Computed values

According to DFT-r2SCAN, titanium silver boride (TiAgB) [Cmcm] has a density of states within about 0.2 eV of the Fermi energy of 0.396 states/eV per atom.

At the DFT-HSE06 level, sodium platinum selenide (Na$_{2}$PtSe$_{2}$) [Cmc2$_{1}$] (remark: without LO-TO splitting) shows a top zone-centre optical mode of 229 cm⁻¹.

According to DFT-r2SCAN, VMo [Pm-3m] has a length of lattice vector a of 3.060 Å, a calculated density of 8.514 g/cm³ and a nearest-neighbor distance averaged over all atoms of 2.650 Å.

In the lab, TiO2 (phase not stated) shows a band gap of 3.1 eV (approximate). According to HSEsol, TiO2 [C2/m] has a calculated electronic band gap of 3.89 eV.

According to DFT-r2SCAN, intermetallic Ti$_{2}$Ir [I4/mmm] has a density of states within about 0.2 eV of the Fermi energy of 0.403 states/eV per atom and a Fermi-surface average of v$_{F}$ of 4.575 10⁵ m/s.

According to PET-OMAD-S (machine-learned potential), Hg4Zn2S3Se3 [P3m1] (-1.5% biaxial strain in the (0001) plane) has a strain energy of 3.164 meV/atom and an average in-plane normal stress (+ tensile, − compressive) of -1.369 GPa.

Measurements on InN (F-43m) find a highest zone-centre phonon of 457 cm⁻¹ (film, Raman scattering). According to DFT-PBEsol, indium nitride [P$\bar{6}$m2] (remark: without LO-TO splitting) has a top zone-centre optical mode of 298 cm⁻¹.

At the DFT-HSE06 level, cesium thallium chloride (Cs$_{4}$TlCl$_{5}$) [I4] (ε = +2.4% along [100], all other strain components zero) shows a calculated E$_{g}$^dir of 5.292 eV.

When MoN (P63mc) is measured, the band gap is 0 eV (a metal, no gap). At the HISS level, molybdenum mononitride [P$\bar{6}$2m] shows a calculated electronic band gap of 0.00 eV.

At the DFT-r2SCAN level, silicon diselenide [I$\bar{4}$2d] shows a C$_{33}$ of 43.24 GPa, a C$_{44}$ of 29.31 GPa, a Poisson's ratio ν$_{H}$ in the Hill approximation of 0.215, a longitudinal sound velocity v$_{l}$ (polycrystalline) of 3.505 km/s, an isotropic aggregate V$_{S}$ of 2.111 km/s and a Debye temperature from elastic constants of 233.4 K.

At the MACE-MPA-0 (machine-learned potential) level, intermetallic NiAgCu$_{2}$ [I$\bar{4}$m2] shows an enthalpy of formation of 0.14 eV/atom.

At the DFT-PBEsol level, intermetallic ZrTa$_{2}$W [P4/mmm] shows a C$_{13}$ of 132.8 GPa, a C$_{33}$ of 220.6 GPa, a C$_{44}$ of 33.42 GPa, an intraband plasma frequency ω$_{p}$ (isotropic average) of 6.285 eV, an unscreened plasma energy in the basal plane of 6.775 eV and a c-axis Drude plasma frequency of 5.167 eV.

As measured, WS2 (P63/mmc) at ambient pressure has a volume of 17.68 Å³/atom (diffraction). At the DFT (LDA) level, tungstenite (tungsten disulfide) [P6$_{3}$/mmc] (under 4 GPa pressure) shows a cell volume per atom of 16.1 Å^3/atom.

At the CAM-B3LYP+SOC level, AlGa$_{3}$P$_{2}$Sb$_{2}$ [R3m] (uniaxial [11$\bar{2}$0] strain of -1.2%) shows a calculated electronic band gap of 2.49 eV.

According to DFT-r2SCAN, InGa4P2As3 [R3m] has a conduction-band effective mass of 0.07 m_0.

According to vdW-DF-cx, Sc3In4Si2 [P-62m] has a density of states within about 0.2 eV of the Fermi energy of 0.546 states/eV per atom.